Calculated properties

derived from AMSET without the carriers' screening of phonons (r2SCAN's bands fitted to HSE06's, with spin-orbit coupling), and from the phonons' Boltzmann equation (r2SCAN+rVV10) gives LaHBr2 [P6_3/mmc, #194] an n-type zT_max at 600 K with κ_lat extrapolated from 300 K of 0.0507.
rev-vdW-DF2 gives BiTeSe4 [P2/m, #10] a magnetization M of 0.00 μB per atom.
AMSET without the carriers' screening of phonons (r2SCAN's bands fitted to HSE06's, without spin-orbit coupling) gives Zn3TeSe2 [Cc, #9] (temperature: 900, bands: hse06, carriers: holes, doping: 19) a ratio of POP to total scattering rate for holes in the pristine crystal at T = 900 K of 90 %, a polar optical phonon scattering rate of holes in the pure crystal at 900 K of 234.5 per ps and a Seebeck coefficient calculated with AMSET at 900 K and a hole concentration of 10¹⁹ cm⁻³ of 522 μV/K.
r2SCAN+rVV10 predicts that Cu5Au [Cmmm, #65] has an atomic volume of 12.3 Å^3/atom.
r2SCAN+rVV10 predicts that BeHgSn2As4 [I-42m, #121] has a K_0 of 65 GPa.
PBE0 gives Ba3La4O9 [R3, #146] a static relative permittivity of 29.6.
r²SCAN predicts that LiCl [P63mc] has an atomic volume of 20.4 Å^3/atom. Experiment gives LiCl (Fm-3m) a volume of 17.00 Å³/atom (diffraction).
r2SCAN+rVV10 gives ZnMnTe2 [P-4m2, #115] a magnetization M of 0.00 μB per atom.
r²SCAN predicts that CaAgAs [P-62m, #189] has a light transmittance τ_v of a layer of thickness 10 nm under daylight illumination of 34 %, a localised surface plasmon Q factor (−ε_1/ε_2) for 300 nm light of 0.0369, a R at 300 nm of 46 % and a reflectance contrast between polarisations at 300 nm of 8 points.
r2SCAN with independent particles and HSE06's gap, where absorption reaches 1 per μm predicts that CuAlSnS4 [Imma, #74] (gap: HSE06, wavelength: 589, thickness: 500) (remark: by direct transitions alone, 0.10 eV above the indirect gap) has a photon energy at which the absorption coefficient reaches 1 μm⁻¹ of 1.56 eV.
Boltzmann equation in PBEsol predicts that CdBe2Te3 [Cc, #9] (temperature: 300) has an average phonon thermal conductivity at 300 K from Boltzmann transport with the PBEsol functional of 8.05 W/m·K, a smallest principal value of the PBEsol BTE lattice thermal conductivity tensor at 300 K of 7.50 W/m·K, a κ_L,max/κ_L,min at 300 K from the PBEsol phonon BTE of 1.17, a phonon ⟨Γ/ω⟩ at 300 K (PBEsol, BTE) of 0.68 % and a ratio of off-diagonal to total phonon thermal conductivity at 300 K in a PBEsol BTE calculation of 0.94 %.
HSE predicts that DyScS3 [Pnma, #62] (remark: 4f levels left out) has a calculated E_g (direct) of 2.94 eV.
r²SCAN predicts that Gd4Ga2O9 [P2_1/c, #14] (remark: the magnetic order is undecided) has a magnetization M of 0.00 μB per atom.
r2SCAN+U gives Ba5Cr5O14 [P-3m1] a magnetization M of 0.00 μB per atom.
revTPSS gives VCr [Pm-3m, #221] a ρ of 7.10 g/cm3 and a N(E_F) of 0.88 per eV per atom.
Boltzmann equation in r2SCAN gives Ag2InGaTe4 [I-4] an off-diagonal share of the lattice thermal conductivity at 300 K from r2SCAN Boltzmann transport of 5.00 %, a r2SCAN anisotropy ratio (max/min) of the lattice thermal conductivity κ_L at 300 K of 1.05, a lowest directional κ_L at 300 K (r2SCAN) of 1.64 W/m·K, an average frequency-normalised phonon broadening at 300 K at the r2SCAN level of 4.0 % and an average κ_L at 300 K (BTE, r2SCAN) of 1.70 W/m·K.
r²SCAN predicts that TmCuAl [P-62m, #189] has an atomic volume of 18.2 Å^3/atom.
r²SCAN gives Fe3Co4Ge [R-3m, #166] a formation energy per atom of -0.21 eV per atom.
r2SCAN+U predicts that K2Fe4O7 [P-31m, #162] has a ρ of 4.26 g/cm3 and a decomposition energy ΔE_d (compound minus competing phases) of -5 meV per atom.
r2SCAN+rVV10 predicts that SrC4O4 [I4/mcm, #140] has a calculated E_g of 2.72 eV.
HSE predicts that sigma-Ni2P2O7 has a maximum phonon frequency ω_max at Γ (HSE06, no NAC) of 1236 1/cm, an integrated molar absorption coefficient of the strongest IR line at the HSE06 level of 2104 km/mol per formula unit, a volume-normalized sum of all IR mode intensities calculated with HSE06 of 75.83 km/mol per Å³, a HSE06-calculated ratio of the strongest infrared line's strength to the summed strength of all lines of 24 % and a HSE06 frequency of the most intense IR mode of 1078 1/cm.
optB86b-vdW gives Bi2As2S3 [R-3m, #166] an atomic volume of 24.6 Å^3/atom.
r²SCAN gives Ca2IrO5 [Pnma, #62] a modulus of rigidity of 50 GPa and a Young modulus of 128 GPa.
Boltzmann equation in r2SCAN, with Sr's mass set to 40.1 gives SrLu2O4 [Cmcm, #63] (temperature: 300, mass of: Sr, mass: 40.1) a wave-like tunneling fraction of the lattice thermal conductivity at 300 K from the Boltzmann transport equation in r2SCAN with the mass of one element altered of 3.65 %, a four-phonon contribution to the total scattering rate of heat-carrying phonons at 300 K with one element's mass modified (BTE, r2SCAN) of 6.4 %, a phonon mean free path at 50% cumulative lattice thermal conductivity at 300 K (BTE, r2SCAN, one element's mass changed) of 27.8 nm, a BTE-calculated LTC along the a axis at 300 K using r2SCAN with one element assigned a different mass of 12.85 W/m·K, a κ_L along b at 300 K (r2SCAN, phonon BTE, modified mass for one element) of 6.79 W/m·K and a phonon thermal conductivity in the c direction at 300 K from the BTE with r2SCAN force constants and one element assigned a different mass of 6.24 W/m·K.
r2SCAN+rVV10 gives the (100) surface of Rb3AuSn4 [Pmmn] a γ_surf of 0.34 J/m2.
r²SCAN predicts that MnFe4Ga [P-1, #2] has a modulus of rigidity of 66 GPa and a Young modulus of 171 GPa.
r²SCAN predicts that Ti3In2 [R-3m, #166] (remark: the magnetic order is undecided) has a maximum magnetic moment on an individual atom of 1.05 μ_B, a magnetisation μ_0M of 0.00 T and a modulus of the electron spin polarization P(E_F) of 0.00 %.
r2SCAN+rVV10 gives the (010) face of CaH2P2O7 [C2/c, #15] a γ_surf of 0.69 J/m2.
r²SCAN gives TiTaNi6 [P-6m2, #187] a formation energy per atom of -0.39 eV per atom.
anisotropic Eliashberg theory in r2SCAN predicts that Nb3B4 [Immm, #71] has an anisotropic Eliashberg Tc with the r2SCAN functional (incl. SOC correction, if any) of 0.3 K.
r²SCAN predicts that RbSmS2 [R-3m, #166] has a formation energy per atom of -2.14 eV per atom.
a model fitted to full electron-phonon transport (PBEsol, on bands fitted to HSE06's) gives MgIn2SnO6 [R3, #146] (carriers: holes) a peak directionally averaged thermoelectric power factor for holes, predicted by a model fit to full matrix elements of 16 μW/(cm K²).